FeB-type TiSi (Pnma), (001) surface, 9.9 Å film
functional: PBE
work function Φ: 4.1 eV

W3MoSi8 (Cmmm), (010) surface, 3.9 Å film
functional: PBE
work function Φ: 4.5 eV

WS2, As substituting for S in a sheet, 7.14% As
functional: HSE06
remark: doubtful
work function Φ: 6.1 eV

MoPb2 (P6422), (0001) surface, 7.6 Å film
functional: PBEsol
work function Φ: 3.8 eV

InPb4Te5 (indium lead telluride) (#139), (100) face, 9.0 Å thick layer
functional: PBE
work function Φ: 4.0 eV

Li3Ag (P63/mmc), (0001) surface, 9.3 Å film
functional: PBEsol
work function Φ: 3.5 eV

CoCu (P2/m), (001) surface, 18.2 Å film
functional: r2SCAN
work function Φ: 4.9 eV

WN (tungsten nitride) (#186), (11-20) face, 8.7 Å thick layer
functional: PBE
work function Φ: 4.1 eV
experiment: WN (phase not stated): work function = 5 eV

TiNbO4 (titanium niobium oxide) (#65), (010) face, 10.1 Å thick layer
functional: PBE+U
work function Φ: 3.9 eV

W (Im-3m), (110) surface, 11.2 Å film
functional: SCAN
work function Φ: 4.9 eV
experiment: work function = 5.25 eV ((110) face, clean surface before Cs exposure)

(0001) α-Rh2O3 surface, 4.7 Å thick layer
functional: LDA
work function Φ: 5.5 eV

RuIr5 intermetallic (#12), (100) face, 6.6 Å thick layer
functional: LDA
work function Φ: 5.6 eV

(0001) epsilon-Fe surface, 21.1 Å thick layer
functional: PBEsol
remark: doubtful
work function Φ: 5.3 eV
experiment: Fe (β, Im-3m): work function = 4.62 eV (relatively uncertain, photoemission)

NiCuAl2 intermetallic (#123), (110) face, 4.1 Å thick layer
functional: PBE
work function Φ: 4.7 eV

(0001) D019 MgCd3 surface, 7.6 Å thick layer
functional: PBE
work function Φ: 4.0 eV

ThCr2Si2-type BaRh2As2 (I4/mmm), (101) surface, 11.5 Å film
functional: PBEsol
work function Φ: 4.1 eV

Ta4RuNi intermetallic (#97), (100) face, 6.3 Å thick layer
functional: PBE
work function Φ: 3.9 eV

NiSi (nickel silicide), thin (100)-oriented layer, around 8 angstroms thick, outermost silicon swapped out for germanium
functional: LDA
work function Φ: 4.9 eV

TiNiGe (titanium nickel germanide) (#62), (100) face, 9.3 Å thick layer
functional: PBE
work function Φ: 2.7 eV

InGa2Sb3Te9, 2D sheet
functional: LDA
remark: doubtful
work function Φ: 4.8 eV

GaSe (P63/mmc), (10-10) surface, 13.1 Å film
functional: PBE
work function Φ: 4.8 eV
experiment: GaSe (P-6m2): work function = 5.2 eV (ultraviolet photoemission in ultrahigh vacuum)

LaAl2Pb2 intermetallic (#164), (10-11) face, 3.6 Å thick layer
functional: PBE
work function Φ: 3.8 eV

HfTaSe4 (hafnium tantalum selenide), 2D sheet
functional: r2SCAN
work function Φ: 5.0 eV

ThGe2 (Cmmm), (100) surface, 6.0 Å film
functional: r²SCAN+D3(BJ)-ATM
work function Φ: 4.0 eV